Simulation summary

PdAg$_2$Sr (space group Cmcm, No. 63)
functional: DFT-PBEsol
volume: 21.3 A^3/atom

C$_{10}$H$_9$BrClNO$_2$ (space group P2$_1$, No. 4), under an applied pressure of 8 GPa
functional: r2SCAN+D3(BJ)
volume: 8.3 A^3/atom
measured: C10H9BrClNO2 (P21) at ambient pressure: volume 10.69 Å³/atom (110 K, diffraction)

BiGaSe$_4$ (space group Cmmm, No. 65)
functional: TPSS
volume: 27.7 A^3/atom

AsSbSTe$_2$ (space group Imm2, No. 44)
functional: SevenNet-l3i5 (machine-learned potential)
volume: 27.8 A^3/atom

In2SnS (space group I-42d), +3% biaxial strain in the (001) plane
functional: DFT-r2SCAN
volume: 31.8 A^3/atom

Nb$_4$Ta$_2$Al (space group C2/m, No. 12)
functional: DFT-PBEsol
volume: 17.3 A^3/atom

Ti3TaC3 (space group Cmcm), -0.8% biaxial strain in the (010) plane
functional: PET-MAD-S 1.6 (machine-learned potential)
volume: 11.5 A^3/atom

Ag$_4$HfSc$_3$ (space group P4/mmm, No. 123)
functional: MACE-MPA-0 (machine-learned potential)
volume: 20.3 A^3/atom

Ir$_6$WMoGe$_8$ (space group R3, No. 146)
functional: DFT-r2SCAN
volume: 15.5 A^3/atom

AlMn (space group P4/mmm, No. 123), +1.5% uniaxial deformation along [110]
functional: PET-OMat-S (machine-learned potential)
volume: 13.4 A^3/atom

Ga$_5$N$_2$PAs$_2$ (space group R3m, No. 160), -1.6% equibiaxial strain in (0001)
functional: PET-OMat-S (machine-learned potential)
volume: 17.7 A^3/atom

Pb$_3$BeS$_3$Se (space group Pmmm, No. 47)
functional: DFT-PBEsol
volume: 23.3 A^3/atom

C3Cl3N3 (space group C2/c), at 2 GPa
functional: r2SCAN+D3(BJ)
volume: 15.1 A^3/atom
measured: C3Cl3N3 (Pmmn) at ambient pressure: volume 21.63 Å³/atom (diffraction)

Pd$_8$W (space group I4/mmm, No. 139)
functional: DFT-PBEsol
volume: 14.5 A^3/atom

Sn$_6$Ru$_5$Co (space group C2/m, No. 12), -1.2% equibiaxial strain in (001)
functional: DFT-r2SCAN
remark: doubtful
volume: 19.2 A^3/atom

monoclinic Cu$_2$GeS$_3$, -1% equibiaxial strain in (100)
functional: DFT-r2SCAN
volume: 18.0 A^3/atom